tetragonal B4AsPN2 (P-42m, tetragonal) by PBEsol → modulus of rigidity (Hill average) 194.2 GPa, Young's modulus E in the Hill approximation 449.6 GPa, elastic constant C11 413.6 GPa, elastic constant C12 108.4 GPa, elastic constant C13 113.4 GPa, elastic constant C33 474.4 GPa
orthorhombic CdSiO3 (Imm2, orthorhombic) by PBEsol → harmonic average of the effective mass of holes over crystal directions 0.789 m_e
tetragonal Ba2RuMnBi4 (I-4m2, tetragonal), biaxially strained by +1.5% in the (001) plane by PBE (remark: doubtful) → calculated electronic band gap 0.0 eV
NaCl-type BaS, biaxially strained by +1.5% in the (001) plane by SevenNet-l3i5 (machine-learned potential) → average volume per atom 34 Å3/atom [experimental value: unstrained BaS (Fm-3m): volume = 32.58 Å³/atom (diffraction)]
hexagonal Gd2O3 (P-3m1, trigonal), -2% uniaxial deformation along [11-20] by MACE-MPA-0+D3(BJ) (machine-learned potential) → E_strain 1.397 meV per atom, uniaxial stress (+ tensile, − compressive) -1.505 GPa
TiO2 (P42/nmc), on the lattice of HfO2 by revPBE → calculated electronic band gap 1.8 eV [experimental value: unstrained TiO2 (anatase, I41/amd): band gap = 3.2 eV]
hexagonal Mg2OS (P-6m2, hexagonal), under an applied pressure of 10 GPa by PBEsol → average volume per atom 12 Å3/atom
rhombohedral InGaAs2 (R-3m, rhombohedral) by r²SCAN (remark: doubtful: it includes the strain energy of another functional's geometry) → formation energy per atom -0.1 eV atom⁻¹
IrWO5 (Amm2), +1% uniaxial strain along [010] by PET-MAD-S 1.6 (machine-learned potential) → E_strain 1.372 meV per atom, uniaxial stress (+ tensile, − compressive) 3.368 GPa
rhombohedral Li4Fe3NiO8 (R-3m, rhombohedral), under biaxial strain of -3.6% in the (0001) plane, other dimensions fixed by PBEsol (remark: doubtful) → magnetization M 0.3 μB per atom
rhombohedral MgSiN2 (R-3m, rhombohedral) by PBEsol → static dielectric constant κ 15 [experimental value: MgSiN2 (Pna21): static permittivity = 9.5 (powder)]
orthorhombic CdZnO2 (Pmc21, orthorhombic), +1.5% uniaxial deformation along [100] by PW91 → calculated lowest direct band-gap energy E_dir 0.202 eV
HgZnTe2 (P3m1), +1% uniaxial strain along [0001] by PBE0 → calculated lowest direct band-gap energy E_dir 1.423 eV
trigonal SnSi7 (P3m1, trigonal), +1.2% uniaxial deformation along [0001] by GFN1-xTB (tight binding) → E_strain 1.594 meV per atom, uniaxial stress (+ tensile, − compressive) 1.626 GPa
fluorite-type LaH2 by PBEsol → average volume per atom 15 Å3/atom [experimental value: volume = 15.00 Å³/atom (diffraction)]
orthorhombic BaSrHfSnO6 (Pmmm, orthorhombic), +0.8% uniaxial deformation along [010] by r²SCAN+SOC → CBM effective mass 0.36 m_e